First-principles data

Ta4CN3 [R-3m], at 2.5 GPa; GGA-PBEsol; change in volume -0.757 %
Sr2ScNbO6 [P4/mmm]; PET-OMAD-S (machine-learned potential); volume 13.1 Å³ per atom
BaGa2O4 [Cc, No. 9], constrained to the PbGa2O4 lattice; GGA-PBE; theoretical smallest direct gap 3.072 eV
Hf5CN4 [I4/mmm, No. 139], -4.5% uniaxial strain parallel to [110]; GGA-PBEsol; density of states within about 0.2 eV of the Fermi level 0.255 states/eV per atom
ZnTe [F-43m], +0.8% uniaxial strain along [001]; GGA-PBE (remark: doubtful); mean electronic relative permittivity 9.145 [measured: unstrained ZnTe (F-43m): electronic permittivity 7.28 (300 K)]
SiC7 [P-43m, No. 215], +2% isotropic strain within the (001) plane; GGA-PBEsol; lowest optical phonon at the zone centre (negative if imaginary) 515.5 cm⁻¹; mean electronic relative permittivity 6.590
Pb2MnHgO4 [P4/mmm, No. 123], at 7.5 GPa; PET-OMat-S (machine-learned potential); volume 15.7 Å³ per atom
ordered Ta0.5Nb0.5P [P3m1, No. 156]; GGA-PBE; mean Fermi velocity 2.035 10⁵ m/s
InGaZnO4 [R3m]; r²SCAN; volume 11.6 Å³ per atom
β-GeTe; CHGNet 0.3.0 (machine-learned potential); bulk modulus 45 GPa [measured: GeTe (R3m): bulk modulus 49.9 GPa]
Mn2NH [R-3m]; HSEsol; largest spin moment on one atom 2.921 μB
ordered Hf0.5Zr0.5O2 [Pc, No. 7], +2.25% uniaxial strain parallel to [001]; GGA-PBEsol (remark: doubtful); hole mass (harmonic mean over directions) 2.551 m_e
GeGaSb3Te7 [P3m1, No. 156]; TPSS; density of states within about 0.4 eV of the Fermi level 0.263 states/eV per atom
Sn2O3 [P21/c, No. 14], constrained to the Pb2O3 lattice; GGA-PBE; theoretical band gap 1.08 eV
LiInSe2 [Pna21, No. 33], -3% isotropic strain within the (010) plane; GGA-PBEsol; lattice constant a 7.007 Å; lattice constant b 8.727 Å; lattice constant c 6.612 Å; density 4.595 g/cm³; mean distance to the nearest neighbour 2.516 Å; shortest distance from In to its first shell of neighbours 2.578 Å [measured: LiInSe2 (Pna21): a = 7.195 Å (powder X-ray diffraction, on the paper's own axes); unstrained LiInSe2 (orthorhombic, Pna21): density 4.47 g/cm³]
KScHf2O6 [Pmm2]; r²SCAN; density 6.372 g/cm³; mean distance to the nearest neighbour 2.063 Å; lattice constant a 3.594 Å; lattice constant b 7.858 Å; lattice constant c 4.956 Å; mean distance from the Hf site to its 5 nearest neighbours 2.005 Å